DFT results

Calculations on cubic BeZn3S4 [#215] with r²SCAN yield a highest phonon frequency of 531 cm-1, a highest longitudinal phonon frequency at gamma of 530 cm-1, a mean phonon frequency of 256 cm-1, a Debye temperature of the mean phonon frequency of 491 K, a widest phonon gap of 115 cm-1 and a zero point energy of 47.6 meV/atom.
With r2SCAN and HSE06, we obtain for Li2MnSnS4 [Pc] an elastic constant (C46) of -0.1 GPa.
With r²SCAN, we obtain for monoclinic MoTl2O4 [#5] an elastic constant (C11) of 36.9 GPa, an elastic constant (C12) of 18.7 GPa, an elastic constant (C13) of 14.2 GPa, an elastic constant (C22) of 37.4 GPa, an elastic constant (C23) of 12.2 GPa and an elastic constant (C33) of 40.6 GPa.
Calculations on triclinic RhPS4 [#2] (temperature: 300 K) with r2SCAN+rVV10 yield a lattice thermal conductivity within one 100 nm grain (a) of 14 W/(m K), a lattice thermal conductivity within one 100 nm grain (b) of 0.92 W/(m K) and a lattice thermal conductivity within one 100 nm grain (c) of 1.2 W/(m K).
With r2SCAN+rVV10, we obtain for zinc-blende GaSb [F-43m] a volume of 28.4 Å³/atom.
Calculations on Cu2BeSnTe4 [I-4] (at 300 K) with r2SCAN+rVV10 yield a frequency below which heat is carried (50%) of 35 cm-1 and a frequency below which heat is carried (90%) of 72 cm-1.
Calculations on orthorhombic HgOHF [#19] with r2SCAN + SOC yield a undoped Seebeck coefficient with scattering by density of states (900 K) of -929 μV/K.
With r²SCAN, we obtain for Cu4HfS4 [I-42m] (at 300 K) a cubic forces at classical thermal displacements percent of harmonic of 20, a four phonon percent of heat carrying phonons scattering of 16 and a tunnelling percent of conductivity of 12.
Calculations on Ba2In2O5 [Pmm2] with r²SCAN yield a strongest infrared line of 276 cm-1, a strongest infrared line's intensity of 1206 km/mol, a total infrared intensity of 5971 km/mol and a highest polar longitudinal frequency of 713 cm-1.
With r2SCAN+U and HSE06, we obtain for monoclinic V4MgO8 [#6] a strongest infrared line of 241 cm-1, a strongest infrared line's intensity of 2811 km/mol, a total infrared intensity of 16119 km/mol and a highest polar longitudinal frequency of 797 cm-1.
Calculations on NaAl(AsO4)F [C2/c] with r²SCAN yield a nearest neighbours (As–O) of 1.68 Å, a nearest neighbours (Al–F) of 1.84 Å and a nearest neighbours (Na–F) of 2.23 Å.
With HSE06 + SOC, we obtain for hole carriers in tetragonal AlPt2Zr2Sb [#122] a Seebeck coefficient at 300 K (doping 1e+18 per cm³) of 609 μV/K, a Seebeck coefficient at 300 K (doping 1e+19 per cm³) of 411 μV/K, a Seebeck coefficient at 300 K (doping 1e+20 per cm³) of 219 μV/K and a Seebeck coefficient at 300 K (doping 1e+21 per cm³) of 66 μV/K.
With r²SCAN, we obtain for orthorhombic CrZn3N4 [#31] (remark: signs depend on the cell's orientation) a second-harmonic coefficient (d33) of -45.0 pm/V, a second-harmonic coefficient (d32) of 30.6 pm/V and a second-harmonic coefficient (d31) of 17.6 pm/V.
With r²SCAN, we obtain for triclinic K2CdCr2O8·2H2O [#2] (temperature: 300 K) a lattice thermal conductivity within one 100 nm grain (a) of 1.3 W/(m K), a lattice thermal conductivity within one 100 nm grain (b) of 1.4 W/(m K) and a lattice thermal conductivity within one 100 nm grain (c) of 1.2 W/(m K).
With r²SCAN, we obtain for cubic Mg3P2 an electron Frohlich coupling of 0.633, an electron polaron binding of 31 meV, an electron polaron mass of 0.37 m_e, a hole Frohlich coupling of 1.29, a hole polaron binding of 64 meV and a hole polaron mass of 2.0 m_e.
Calculations on n-type carriers in monoclinic SiP2O7 [#14] with r2SCAN + SOC yield a highest power factor over relaxation time (300 K) of 3.0 ×10¹⁰ W/(m K² s), a highest power factor over relaxation time (600 K) of 7.9 ×10¹⁰ W/(m K² s) and a highest power factor over relaxation time (900 K) of 13 ×10¹⁰ W/(m K² s).
Calculations on orthorhombic CaLiSb [#62] with r²SCAN yield a rms displacement at 298 K (Sb, a) of 0.095 Å, a rms displacement at 298 K (Sb, b) of 0.087 Å and a rms displacement at 298 K (Sb, c) of 0.100 Å.
With r²SCAN, we obtain for half-Heusler ZnLiN a calculated least direct gap of 1.05 eV. Experimentally, it has a band gap of 1.91 eV (at an unstated temperature).
With r²SCAN, we obtain for double perovskite RuLuSr2O6 a vibrational free energy (50 K) of 56 meV/atom, a vibrational free energy (100 K) of 54 meV/atom, a vibrational free energy (200 K) of 43 meV/atom, a vibrational free energy (298 K) of 23 meV/atom, a vibrational free energy (600 K) of -77 meV/atom and a vibrational free energy (1000 K) of -265 meV/atom.
With HSE06 + SOC, we obtain for trigonal HfSeS [#156] a undoped Seebeck coefficient (900 K) of 4 μV/K.
Calculations on tetragonal Al2CuAgTe4 [#82] with r2SCAN+rVV10 yield a compliances at 0 K (S11 + S12) of 17.1 1/TPa, a compliances at 0 K (S13) of -10.7 1/TPa and a compliances at 0 K (S33) of 27.5 1/TPa.
Calculations on monoclinic RhMn2Se4 [#8] (temperature: 300 K) with r²SCAN yield a cubic forces at classical thermal displacements percent of harmonic of 21, a four phonon percent of heat carrying phonons scattering of 5 and a tunnelling percent of conductivity of 9.
With HSE06 + SOC, we obtain for Bi4TeS5 [C2/m] a undoped Seebeck coefficient with scattering by density of states (300 K) of -429 μV/K, a undoped Seebeck coefficient with scattering by density of states (600 K) of -282 μV/K and a undoped Seebeck coefficient with scattering by density of states (900 K) of -221 μV/K.
Calculations on tetragonal In2Rh4MgY [#123] with r²SCAN yield a percent change of axes for 1 percent of volume (a) of 0.34 and a percent change of axes for 1 percent of volume (c) of 0.32.